Computed values

[r²SCAN+rVV10] P1 S2 Se1 Zn1 (C2/m): EFG V_zz (Zn) = -1.28 ×10²¹ V/m², asymmetry parameter of the electric field gradient at Zn = 0.94, Zn quadrupolar coupling magnitude = 3.78 MHz, highest nuclear quadrupole resonance frequency of zinc = 1.01 MHz, EFG V_zz (P) = -0.68 ×10²¹ V/m², asymmetry parameter of the electric field gradient at P = 0.12
[r²SCAN+rVV10] 2H-NbSe2 (P63/mmc): EFG V_zz (Nb) = -7.92 ×10²¹ V/m², asymmetry parameter of the electric field gradient at Nb = 0.00, Nb quadrupolar coupling magnitude = 61.3 MHz, highest nuclear quadrupole resonance frequency of niobium = 10.2 MHz, EFG V_zz (Se) = -6.27 ×10²¹ V/m², asymmetry parameter of the electric field gradient at Se = 0.00; vs observed: quadrupole coupling 62 MHz (for Nb, roughly, for ⁹³Nb, above the charge-density-wave transition, by nuclear magnetic resonance)